First-principles data

## BaVO3 [P21/m], lattice fixed to that of SrVO3
AM05+U results
maximum local spin moment: 1.023 μB

## MgV2O4 [Cmcm], ferromagnetic
hybrid DFT (HSE06) results
maximum local spin moment: 1.620 μB
lab value: MgV2O4 (tetragonally distorted spinel, I-4m2): ordered moment 0.47 μB (for V, neutron diffraction)

## Rb2MgMnF6 [Fm-3m], ferromagnetic
vdW-DF-cx results
maximum local spin moment: 4.601 μB

## Cs2ReF6 [P-3m1]
DFT (LDA) results
maximum local spin moment: 1.375 μB

## Gd2CuO4 [I4/mmm], -2.4% uniaxial strain along [100]
hybrid DFT (HSE06) results
maximum local spin moment: 6.841 μB

## Mo2VSe2Te4 [P3m1], -1% isotropic strain within the (0001) plane
revTPSS results
maximum local spin moment: 1.011 μB

## calcite-type FeBO3 [R-3c]
PBEsol+U results
maximum local spin moment: 3.988 μB
lab value: ordered moment 4.7 μB (for Fe, 77 K)

## Re2Pt2Se5Te3 [P3m1]
DFT (LDA) results
remark: doubtful
maximum local spin moment: 0.910 μB